Calculations on a 2D slab of MoReS₃Se (biaxial strain ε_∥ = +0.5%) with GGA-PBE (remark: doubtful) yield a work function φ of 4.16 eV. Calculations on Ga₃AlAs₄ [Amm2, no. 38] (uniaxial strain ε = -3% along [001]) with GFN1-xTB (tight binding) yield a cell volume per atom of 23.2 Å3/atom. With LDA, we obtain for HfSiO₄ [P4̄m2, no. 115] (at a pressure of 5 GPa) a calculated minimum direct band gap of 2.376 eV. With rev-vdW-DF2, we obtain for CuAlSiO₄ [I2₁2₁2₁, no. 24] (at a pressure of 3 GPa) an electron band mass of 0.48 m₀. With MACE-MPA-0 (machine-learned potential), we obtain for a 2D slab of MoSeTe (biaxial strain ε_∥ = -1.2%) a frequency of the lowest Γ-point optical mode (negative values denote imaginary frequencies) of 130.5 1/cm. With r²SCAN, we obtain for Cs₂SeBr₆ [Fm3̄m, no. 225] (uniaxial strain ε = -2.4% along [111]) a calculated minimum direct band gap of 2.248 eV. Calculations on rock-salt ScAs [Fm-3m] with MACE-MPA-0 (machine-learned potential) yield a compression modulus of 83 GPa. With PET-OMat-S (machine-learned potential), we obtain for NaAg₂PS₄ [I4̄2m, no. 121] a cell volume per atom of 22.9 Å3/atom. With GGA-PBEsol, we obtain for ZrNbMoN₃ [P2₁/m, no. 11] (uniaxial strain ε = -1% along [001]) a largest N–ligand distance in the first coordination shell of 2.247 angstrom and an average strain perpendicular to the loading direction of 0.255 %. With GGA-PBEsol, we obtain for a 2D slab of Ge₂SSe (uniaxial Δa/a_0 = +4% at fixed transverse dimensions, with a the shortest lattice vector) an EA of 3.62 eV. With GFN1-xTB (tight binding), we obtain for HfSi₃C₄ [P3m1, no. 156] a compression modulus of 162 GPa. Calculations on Hf₂Zr₂NbN₅ [I4/mmm, no. 139] (ε_biax = -2% in the (110) plane) with GGA-PBE yield a calculated band gap of 0.00 eV. Calculations on Cs₂MoCdF₆ [Fm3̄m, no. 225] with MACE-MPA-0 (machine-learned potential) yield a cell volume per atom of 20.8 Å3/atom. Calculations on Fe₅Co₂Ni₃ [P2/m, no. 10] (uniaxial strain ε = +1% along [010]) with GGA-PBEsol yield a net spin moment of 1.76 μB per atom. With GGA-PBEsol, we obtain for LiNO₃ [R3̄c, no. 167] (uniaxial strain ε = +1.5% along [112̄0]) a cell volume per atom of 9.5 Å3/atom. Calculations on ZnReN₂ [P6₃/mmc, no. 194] with GGA-PBEsol yield a formation energy from the elements of 0.04 eV atom⁻¹. Calculations on MgO₂ [I4₁/amd, no. 141] with GGA-PBE yield an electronic density of states near the Fermi level (within about 0.2 eV) of 1.719 states/eV per atom and a relative energy vs. the R3̄m polymorph of 829.6 meV atom⁻¹. Calculations on Zn₂SnHfO₆ [R3, no. 146] with HSE06@PBE yield a calculated minimum direct band gap of 4.563 eV. Calculations on KYS2 [R-3m] with GGA-PBE yield a cell volume per atom of 26.2 Å3/atom. Experiment gives it a volume of 25.54 Å³/atom (293 K, diffraction). Calculations on Al₂Ir [P4/mmm, no. 123] with vdW-DF-C09 (remark: doubtful) yield a mean Fermi velocity ⟨v_F⟩ of 8.593 10⁵ m/s. Calculations on GaInSb₂ [P3m1, no. 156] with revPBE yield an elastic stiffness constant C44 of 18.27 GPa. With GGA-PBEsol, we obtain for AlInGa₂Zn₂O₈ [Pm, no. 6] an electron band mass of 0.22 m₀. With MACE-MPA-0+D3(BJ) (machine-learned potential), we obtain for Cs₂HgS₂O₆ [R3̄m, no. 166] a frequency of the lowest Γ-point optical mode (negative values denote imaginary frequencies) of 60.65 1/cm. With PET-OMat-S (machine-learned potential), we obtain for Cu₅NiSn₂ [Amm2, no. 38] (ε_biax = -2% in the (010) plane) an E_strained − E_unstrained of 5.857 meV atom⁻¹ and a mean in-plane stress (negative in compression) of -3.178 GPa. Calculations on PbTi2HfO6 [P4/mmm] with GGA-PBE yield an isotropic shear modulus μ (Hill approximation) of 32.18 GPa, a Young's modulus (Voigt–Reuss–Hill average) of 90.54 GPa, an elastic stiffness constant C11 of 242.7 GPa, an elastic stiffness constant C12 of 80.58 GPa, an elastic stiffness constant C13 of 147.5 GPa and an elastic stiffness constant C33 of 247.0 GPa. With BLYP, we obtain for cubic SrTiO3 [Pm-3m] a compression modulus of 166 GPa. When it is measured, the bulk modulus is 174 GPa. With LDA, we obtain for ZrWSe₅ [I4mm, no. 107] (at a pressure of 6 GPa) (remark: doubtful) an electronic density of states near the Fermi level (within about 0.2 eV) of 0.532 states/eV per atom. With GGA-PBEsol, we obtain for HgB₂TiO₆ [R3̄, no. 148] a formation energy from the elements of -2.24 eV atom⁻¹. Calculations on HfNb₃O₈ [Pmmm, no. 47] (ε_biax = +1.6% in the (001) plane) with r²SCAN yield an electronic density of states near the Fermi level (within about 0.4 eV) of 0.461 states/eV per atom, an E_strained − E_unstrained of 10.02 meV atom⁻¹ and a mean in-plane stress (negative in compression) of 8.221 GPa. With GGA-PBE, we obtain for CoCuSn₂ [P6̄m2, no. 187] (uniaxial strain ∥ [112̄0]: -3%, transverse dimensions constant) a mean nearest-neighbour distance of 2.557 angstrom, a shortest Co nearest-neighbour distance of 2.466 angstrom and a largest Co–ligand distance in the first coordination shell of 2.630 angstrom. Calculations on LiCl [P63mc] (+1.5% shear strain between [0001] and [11-20]) with GGA-PBE yield a calculated band gap of 6.05 eV. In experiments on unstrained LiCl (rock-salt, Fm-3m), the band gap is 9.5 eV (approximate). With GFN1-xTB (tight binding), we obtain for SnGe7 [Pmm2] a cell volume per atom of 25.2 Å3/atom.